Formula	Space group	System	Method	V/N [Å³ per atom]	lab value
NdPt5	P6/mmm	-1% uniaxial strain along [0001]	SevenNet-l3i5 (machine-learned potential)	18.8	unstrained NdPt5 (P6/mmm): volume 18.12 Å³/atom (diffraction)